InAuSn (space group I4/mmm, tetragonal) | LDA (remark: without LO-TO splitting) | maximum zone-center phonon frequency (no LO-TO splitting) 172 cm⁻¹
Ti3Ta2NbC6 (space group P-3m1) | HSE12+SOC | D(E) averaged from about 0.4 eV below to about 0.4 eV above E_F 0.224 states/eV per atom
FeMn4 (space group I4/m, tetragonal), lattice parameters set to FeNi4 values | PBEsol+DMFT | largest local d moment surviving at long times in the paramagnet 0.719 μ_B | largest instantaneous d-electron local moment 2.160 μ_B | quasiparticle mass enhancement 1.885
Zr3VP4 (space group P3m1, trigonal) | HSE06 | D(E) averaged from about 0.2 eV below to about 0.2 eV above E_F 0.367 states/eV per atom | G_H 93.11 GPa | E_VRH 232.1 GPa | elastic modulus C11 236.4 GPa | elastic modulus C12 101.7 GPa | elastic modulus C13 104.5 GPa
Hf4AlPb (space group I422, tetragonal) | PBEsol | D(E) averaged from about 0.2 eV below to about 0.2 eV above E_F 0.619 states/eV per atom | G_H 66.18 GPa | E_VRH 167.4 GPa | elastic modulus C11 179.1 GPa | elastic modulus C12 92.97 GPa | elastic modulus C13 73.41 GPa
La6MnZnN2 (space group I4/mmm), -1.2% biaxial strain in the (110) plane | PBEsol | lattice parameter a 5.349 Å | c 15.98 Å | mass density 7.134 g/cm3 | mean nearest-neighbour (NN) spacing 2.576 Å | minimum first-shell coordination distance d_min of Zn 3.136 Å | largest Zn–ligand distance in the first coordination shell 3.136 Å
PbSnS2 (space group Pmmn, orthorhombic), lattice parameters set to PbSnSe2 values | revM06 | calculated E_gap 2.15 eV [experiment: unstrained PbSnS2 (Pnma): optical gap = 1.05 eV]
SrAgO2 (space group P4/mmm, tetragonal), -0.8% [001] uniaxial strain | HSE06 | D(E) averaged from about 0.2 eV below to about 0.2 eV above E_F 0.127 states/eV per atom | total energy per atom referenced to zero strain 0.437 meV atom⁻¹ | longitudinal stress in uniaxial tension (+) or compression (−) -1.122 GPa
2H-tin(IV) sulfide | BEEF-vdW (remark: without LO-TO splitting) | maximum zone-center phonon frequency (no LO-TO splitting) 330 cm⁻¹ [experiment: highest zone-centre phonon = 339 cm⁻¹ (single crystal, room-temperature far-infrared reflectivity)]
8H-SiC (space group P63mc), at 4 GPa | PBEsol (remark: without LO-TO splitting) | maximum zone-center phonon frequency (no LO-TO splitting) 961 cm⁻¹ [experiment: SiC (3C (zinc blende), F-43m) at ambient pressure: highest zone-centre phonon = 797.5 cm⁻¹ (292 K, FTIR reflectance)]
La2GaSi2 (space group P4/mbm, tetragonal) | r²SCAN (remark: doubtful: the k-mesh, or the interpolation on it, may be too coarse) | D(E) averaged from about 0.2 eV below to about 0.2 eV above E_F 0.496 states/eV per atom
Au2AlGaS4 (space group I-4) | AM05 | mean atomic volume 20.6 Å^3/atom
Ti2Pt2InBi (space group I-42d) | PBEsol | heat of formation -0.62 eV/atom
Ba3OS2 (space group P-3m1, trigonal), +0.8% [1-100] uniaxial strain | HSE06 | mean transverse strain ε_trans -0.283 %
germanium(IV) sulfide (GeS2) (space group P3121, trigonal), +1.5% (0001) biaxial strain, out-of-plane dimension fixed | HISS | calculated E_gap 3.63 eV [experiment: unstrained GeS2 (amorphous): optical gap = 3.15 eV]
LaRu2Sb2 (space group I4/mmm, tetragonal) | HSEsol | calculated E_gap 0.00 eV
Y2ZnAl (space group Amm2) | WC | D(E) averaged from about 0.2 eV below to about 0.2 eV above E_F 1.096 states/eV per atom | average v_F 2.430 10⁵ m/s
Ba3SiSe4O (space group R3m, rhombohedral) | r²SCAN | mean atomic volume 30.9 Å^3/atom
YZn5 (space group P6/mmm, hexagonal) | r2SCAN+SOC | heat of formation -0.35 eV/atom
AgRhS2 (space group R-3m, rhombohedral) | r²SCAN | heat of formation -0.47 eV/atom
Sc2RuGa (space group P4/mmm, tetragonal), at 1.5 GPa | HSE06 | mean atomic volume 17.3 Å^3/atom
MgCoMn3O8 (space group P63mc, hexagonal) | PBEsol (remark: not the ground state) | heat of formation -1.75 eV/atom
Hf4ZnAlN2 (space group P-6m2, hexagonal) | r²SCAN | lattice parameter a 3.203 Å | c 14.01 Å | mass density 11.13 g/cm3 | mean nearest-neighbour (NN) spacing 2.401 Å
KCdSbCl6 (space group P312) | SCAN (remark: doubtful) | directionally averaged hole effective mass (harmonic mean) 5.599 m_0